Formula, Symmetry, System, Functional, Remark, Result, experiment
Hf₃PtS₈, P-3m1, -, N12-SX, -, calculated bandgap 1.61 eV, -
NiMoO₄, Cmcm, spins up-up-down-down, N12, -, max. atomic spin moment ms 1.473 μB; total energy relative to the ferromagnetically initialised calculation -13.48 meV per Ni atom, "NiMoO4 (C2/m): ordered moment = 1.45 μB (for Ni, 1.5 K, neutron powder diffraction)"
Sr₂CaPBi, P4/mmm, -, M06-SX, -, calculated bandgap 0.23 eV, -
Fe5Co4Pt, P4/mmm, -, EAM (force field), doubtful: it relaxed to a cell whose proportions differ from the given one's by over 8%, V/N 11.5 Å³ per atom, -
WCo₇, Fm-3m, -1% biaxial strain in the (001) plane, DFT (LDA), -, mean density of states in a window of roughly ±0.2 eV centred on EF 1.276 states/eV per atom; spin polarisation in the vicinity of the Fermi level -17.64 %; max. atomic spin moment ms 1.557 μB; magnetocrystalline anisotropy energy (positive for an easy axis) 0.026 meV per atom; magnetocrystalline anisotropy energy density (positive for an easy axis) 0.401 MJ/m³; atomic orbital magnetic moment (most magnetic element) 0.045 μB, -
BeZn₃Se₄, P-43m, -3% uniaxial strain along [001], PET-MAD-S 1.6 (machine-learned potential), -, "strain energy per atom 3.412 meV per atom; σ (uniaxial, tension positive) -1.704 GPa", -
ScRh₂PtB, P4/mmm, on the lattice of ScRh2NiB, DFT-PBEsol, -, mean nearest-neighbor separation 2.146 Å; average distance from the Pt site to its 2 nearest neighbors 1.925 Å, -
NiO, I4/m, -, BLYP, -, mean density of states in a window of roughly ±0.2 eV centred on EF 0.893 states/eV per atom, -